Simulation summary

| compound | space group | case | experimental value | method | result |
|---|---|---|---|---|---|
| Heusler NbCo₂Al | - | P = 8 GPa | NbCo2Al (Fm-3m) at ambient pressure: a = 5.935 Å | GGA-PBEsol | a-axis length 5.821 Å; ρ_calc 8.005 g/cm3; ⟨d_NN⟩ 2.521 Å; minimum distance from Co to its nearest neighbors 2.521 Å; distance from Co to its farthest first-shell neighbor 2.521 Å; change in cell volume -3.476 % |
| In₂Ga₂PSb₃ | P3m1, No. 156 | ε_biax = -1.6% in the (0001) plane | - | r²SCAN | a-axis length 4.291 Å; unit cell dimension c 14.57 Å; ρ_calc 5.469 g/cm3; ⟨d_NN⟩ 2.635 Å; minimum distance from P to its nearest neighbors 2.557 Å; distance from P to its farthest first-shell neighbor 2.560 Å |
| Mg₂Cd₈S₆TeSe₃ | Pm, No. 6 | P = 4 GPa | - | r²SCAN | a-axis length 7.179 Å; lattice constant b 4.156 Å; unit cell dimension c 17.07 Å; ρ_calc 4.952 g/cm3; ⟨d_NN⟩ 2.508 Å; minimum distance from Se to its nearest neighbors 2.484 Å |
| C₄H₅NO₄S | P1̄, No. 2 | ε_biax = +1% in the (100) plane | C4H5NO4S (P-1): a = 6.331, b = 7.472, c = 7.715 Å (150 K, X-ray diffraction, on the paper's own axes) | r2SCAN+D3(BJ) | a-axis length 6.133 Å; lattice constant b 7.462 Å; unit cell dimension c 7.696 Å; ρ_calc 1.824 g/cm3; ⟨d_NN⟩ 1.205 Å; minimum distance from H to its nearest neighbors 1.050 Å |
| TaSn2Pt2Se10 | P-3m1 | -0.8% uniaxial strain along [1-100] | - | r2SCAN+D3(BJ) | a-axis length 3.698 Å; unit cell dimension c 29.50 Å; ρ_calc 7.560 g/cm3; ⟨d_NN⟩ 2.598 Å; minimum distance from Sn to its nearest neighbors 2.675 Å; distance from Sn to its farthest first-shell neighbor 2.684 Å |
| IrCo2Ni8 | C2/m | -3% uniaxial strain along [010] | - | GGA-PBEsol | a-axis length 12.82 Å; lattice constant b 3.388 Å; unit cell dimension c 5.612 Å; ρ_calc 11.00 g/cm3; ⟨d_NN⟩ 2.431 Å; minimum distance from Ni to its nearest neighbors 2.420 Å |
| Fe₂Pt₃Ni₂ | C2/m, No. 12 | - | - | GGA-PBEsol | a-axis length 8.729 Å; lattice constant b 2.678 Å; unit cell dimension c 7.729 Å; ρ_calc 15.03 g/cm3; ⟨d_NN⟩ 2.567 Å; lattice angle β of the conventional cell 94.99 ° |
| Sc₄NiIn₃ | P4/mmm, No. 123 | moments aligned ferromagnetically | - | r²SCAN | a-axis length 3.217 Å; unit cell dimension c 15.99 Å; ρ_calc 5.849 g/cm3; ⟨d_NN⟩ 2.979 Å |